Simulation summary

Ti₂InC [P6₃/mmc], (101̄0)-plane biaxial strain: +1.2% by r2SCAN meta-GGA → unit-cell edge length c 14.31 Å, mass per unit volume 6.040 g/cm³, mean nearest-neighbour (NN) spacing 2.352 Å, shortest In–neighbor distance in the first coordination shell 3.056 Å, longest In–X distance (X = first-shell neighbor) 3.169 Å, strain component in the direction normal to (101̄0) -0.483 % [observed: unstrained Ti2InC (P63/mmc): a = 3.134, c = 14.077 Å (polycrystal, X-ray diffraction), density 6.2 g/cm³ (theoretical density from lattice parameters)]
α-AgAlO₂, -2.25% [11̄00] uniaxial strain by r2SCAN meta-GGA → unit-cell edge length c 18.42 Å, mass per unit volume 6.388 g/cm³, mean nearest-neighbour (NN) spacing 1.943 Å, shortest O–neighbor distance in the first coordination shell 1.888 Å, longest O–X distance (X = first-shell neighbor) 2.110 Å, mean ε_trans 0.430 % [observed: unstrained AgAlO2 (3-layer polytype, R-3m): a = 2.887, c = 18.316 Å (powder XRD)]
cinnabar CdTe [P3121], +1.2% biaxial strain in the (10-10) plane by DFT (PBEsol) → unit-cell edge length c 10.39 Å, mass per unit volume 6.504 g/cm³, mean nearest-neighbour (NN) spacing 2.842 Å, shortest Cd–neighbor distance in the first coordination shell 2.841 Å, longest Cd–X distance (X = first-shell neighbor) 2.857 Å, strain component in the direction normal to (101̄0) -1.280 % [observed: unstrained CdTe (cubic, F-43m): density 5.85 g/cm³]
CdCuOS [P4/nmm], (100)-plane biaxial strain: +0.75% by r2SCAN meta-GGA → unit-cell edge length c 9.025 Å, mass per unit volume 5.679 g/cm³, mean nearest-neighbour (NN) spacing 2.310 Å, shortest Cu–neighbor distance in the first coordination shell 1.928 Å, longest Cu–X distance (X = first-shell neighbor) 1.941 Å, strain component in the direction normal to (100) -0.489 %
CdSiF₆ [R3̄], (101̄0)-plane biaxial strain: +1% by HSE06 hybrid DFT → unit-cell edge length c 13.71 Å, mass per unit volume 3.879 g/cm³, mean nearest-neighbour (NN) spacing 1.760 Å, shortest F–neighbor distance in the first coordination shell 1.691 Å, longest F–X distance (X = first-shell neighbor) 1.692 Å, strain component in the direction normal to (101̄0) -0.502 %
CdHfO₃ [R3̄], (101̄0)-plane biaxial strain: +0.8% by HSE06 hybrid DFT → unit-cell edge length c 15.11 Å, mass per unit volume 8.461 g/cm³, mean nearest-neighbour (NN) spacing 2.086 Å, shortest Hf–neighbor distance in the first coordination shell 2.042 Å, longest Hf–X distance (X = first-shell neighbor) 2.153 Å, strain component in the direction normal to (101̄0) -0.711 %
Ag₂HgGeTe₄ [I4̄2m], (100)-plane biaxial strain: +0.5% by r2SCAN meta-GGA → unit-cell edge length c 12.77 Å, mass per unit volume 6.405 g/cm³, mean nearest-neighbour (NN) spacing 2.697 Å, shortest Ag–neighbor distance in the first coordination shell 2.769 Å, longest Ag–X distance (X = first-shell neighbor) 2.770 Å, strain component in the direction normal to (100) -0.704 %
stannite-type Cu₂CdSnTe₄, +1.5% [100] uniaxial strain by r2SCAN meta-GGA → unit-cell edge length c 12.30 Å, mass per unit volume 5.939 g/cm³, mean nearest-neighbour (NN) spacing 2.648 Å, shortest Cu–neighbor distance in the first coordination shell 2.589 Å, longest Cu–X distance (X = first-shell neighbor) 2.590 Å, mean ε_trans -0.555 % [observed: unstrained Cu2CdSnTe4 (tetragonal, I-42m): c = 12.253 Å, density 6.1318 g/cm³ (calculated from lattice parameters, X-ray diffraction)]